DFT results

Crystal	Space group	System	Theory	Remark	Volume [Å³ per atom]	measured
Pt2Ta5Zr	P-4m2	-	MACE-MPA-0 (machine-learned potential)	-	17.5	-
SrSi2-type BaSi2	-	+0.5% uniaxial strain along [001]	DFT-HSE06	-	25.3	unstrained BaSi2 (P-3m1): volume 25.20 Å³/atom (diffraction)
rock-salt CdS	-	-	DFT-PBEsol	-	19.7	CdS (F-43m): volume 24.81 Å³/atom (diffraction)
Ta2Al5Co	Cmmm	-	DFT-PBEsol	not the ground state	15.1	-